Calculated properties

chalcopyrite copper indium selenide, (110)-oriented surface, thickness t = 6.1 Å by PBE -> ionization energy 5.27 eV; vs experiment: CuInSe2 (I-42d): ionisation energy 5.65 eV (single crystal, (011) face, photoelectron spectroscopy)
HfSnO4 in Cm, monoclinic, point defect V_Sn^{0} (site 2 of 2), simulation box of 36 atoms by r2SCAN (remark: doubtful) -> net μ_spin per cell 2 μB, highest spin moment of any atom 0.681 μB